First-principles data

Formula	Symmetry	Method	Volume [Å³ per atom]	experiment
tetragonal Ba4Bi2O	I4mm, no. 107	r²SCAN+rVV10	37	-
orthorhombic AsFeO3	Pnma, no. 62	HSE06	11	-
rhombohedral silver chromium disulfide (AgCrS2)	R3m, no. 160	r²SCAN	18	volume 18.11 Å³/atom (diffraction)
tetragonal Fe8Pt	I4/mmm, no. 139	r²SCAN	12	-
orthorhombic Cr4Cu3Te8	Imm2, no. 44	r²SCAN	24	-
columbite-type MgV2O6	Pbcn	HSE06	10	MgV2O6 (C2/m): volume 11.28 Å³/atom (diffraction)
usovite (Al2Ba2CaF14Mg)	-	r²SCAN	13	volume 12.85 Å³/atom (diffraction)
orthorhombic ordered Sr0.5Ca0.5CO3	Pmc21, no. 26	r²SCAN+rVV10	12	volume 12.24 Å³/atom (diffraction)
L10 NiPt	P4/mmm	OFR2	13	-
B1 lanthanum monosulfide	-	r²SCAN	26	volume 24.24 Å³/atom (diffraction)
hexagonal tantalum diselenide (TaSe2)	P-6m2, no. 187	vdW-DF3-opt2	22	TaSe2 (P63/mmc): volume 21.75 Å³/atom (diffraction)
tetragonal AsCa2	I4/mmm, no. 139	r²SCAN	27	-